First-principles data

[PBE+D3(BJ)] InGaSSe in P3m1, sheet, 1 layer: CBM depth below vacuum = 4.50 eV
[PBE] M'-YTaO4(0 1 0) surface in P2/c, no. 13, t_film = 5.5 Å: CBM depth below vacuum = 2.96 eV
[LDA] tetragonal Pb2SSe(1 1 0) surface in P4/mmm, no. 123, t_film = 12.0 Å: CBM depth below vacuum = 3.71 eV
[PBEsol] rhombohedral Pb4SnSeTe4(11-20) surface in R3m, no. 160, t_film = 4.5 Å: CBM depth below vacuum = 3.67 eV
[PBE] Ca2Zn2S3Se in P3m1, (11-20) surface, 10.4 Å film: CBM depth below vacuum = 2.78 eV
[vdW-DF-cx] orthorhombic Hg2Zn3S4Se(0 1 0) surface in Imm2, no. 44, t_film = 7.9 Å: CBM depth below vacuum = 4.16 eV
[PBEsol0] orthorhombic magnesium zinc oxide (Mg2ZnO3) in Immm, no. 71, (0 1 0) slab, t_film = 8.6 Å: CBM depth below vacuum = 1.76 eV
[HSE06] trigonal scandium gallium nitride (ScGaN2) in P3m1, no. 156, (11-20) slab, t_film = 5.0 Å: CBM depth below vacuum = 2.46 eV
[r2SCAN] tetragonal scandium aluminum nitride (ScAlN2) in P4/mmm, no. 123, (1 1 0) slab, t_film = 4.3 Å: CBM depth below vacuum = 2.14 eV
[LDA] 1T-PtSe2, two-dimensional (2D) nanosheet, 2-layer slab: CBM depth below vacuum = 4.85 eV
[PBEsol] CsCNO in Pnma, (001) surface, 11.2 Å film: CBM depth below vacuum = 1.25 eV
[PBE0@PBE] YTeF in P4/nmm, (100) surface, 10.1 Å film: CBM depth below vacuum = 2.66 eV
[r2SCAN+rVV10] rhombohedral GeBi2Te4 in R3m, no. 160, two-dimensional (2D) nanosheet, layer count 1 (remark: doubtful): CBM depth below vacuum = 4.13 eV
[HSE06@PBE] r-BN in R3m, sheet, 4 layers (remark: doubtful): CBM depth below vacuum = 0.92 eV [lab value: BN (cubic, F-43m): electron affinity = -0.3 eV]
[PBE] Mo3WS4Se4, two-dimensional (2D) nanosheet (remark: doubtful): CBM depth below vacuum = 4.31 eV
[HSE06+D4] defect stannite ZnGa2S4(1 0 1) surface, t_film = 4.6 Å: CBM depth below vacuum = 3.90 eV
[LDA] monoclinic niobium vanadium oxide (NbVO5) in Cm, no. 8, (0 1 0) slab, t_film = 9.3 Å: CBM depth below vacuum = 5.47 eV
[vdW-DF] hexagonal tungsten sulfide (WS2) in P63/mmc, no. 194, two-dimensional (2D) nanosheet, 2-layer slab: CBM depth below vacuum = 4.30 eV [lab value: WS2 (R3m): electron affinity = 3.62 eV (film, 1 layer, inverse photoemission with UPS)]
[HSE06@PBE] monoclinic BiSbGa2Te6 in Pm, no. 6, two-dimensional (2D) nanosheet, 2-layer slab (remark: doubtful): CBM depth below vacuum = 4.35 eV
[optB88-vdW] monoclinic indium scandium oxide (InScO3) in C2/m, no. 12, (0 0 1) slab, t_film = 6.6 Å: CBM depth below vacuum = 4.21 eV
[LDA] ZrSnS4 in Imma, (110) surface, 7.6 Å film: CBM depth below vacuum = 5.45 eV
[LDA] rock-salt KF(1 1 0) surface, t_film = 15.0 Å: CBM depth below vacuum = 1.04 eV
[LDA] zinc-blende SnC(1 1 0) surface, hydrogen-terminated film, 3.6 Å thick: CBM depth below vacuum = 2.02 eV
[optB86b-vdW] tetragonal lead tin selenide (Pb2SnSe3) in I4/mmm, no. 139, (1 0 0) slab, t_film = 4.3 Å: CBM depth below vacuum = 3.59 eV
[rev-vdW-DF2] orthorhombic GeSe, two-dimensional (2D) nanosheet, 2-layer slab: CBM depth below vacuum = 3.73 eV [lab value: GeSe (Pnma): electron affinity = 4.27 eV (ionisation energy less the band gap)]
[PBE] NaGdO2 in I41/amd, (001) surface, 10.6 Å film: CBM depth below vacuum = 1.45 eV
[PBE] 4H-SiC(10-10) surface, hydrogen-terminated film, 8.0 Å thick: CBM depth below vacuum = 1.95 eV
[r2SCAN] rock-salt PbTe(0 0 1) surface in Fm-3m, no. 225, t_film = 16.1 Å: CBM depth below vacuum = 3.58 eV [lab value: PbTe (Fm-3m): electron affinity = 4.6 eV (photoemission)]
[PBEsol] InSbSe3, two-dimensional (2D) nanosheet (remark: doubtful): CBM depth below vacuum = 4.64 eV
[PBEsol] Au2S3 in Fdd2, (010) surface, 10.6 Å film: CBM depth below vacuum = 4.92 eV
[rVV10] SiGe5C6 in P31m, (10-10) surface, 14.3 Å film: CBM depth below vacuum = 4.25 eV
[LDA] α-CuInSe2(1 1 0) surface, t_film = 8.2 Å: CBM depth below vacuum = 4.55 eV [lab value: CuInSe2 (chalcopyrite, I-42d): electron affinity = 4.6 eV (p-type)]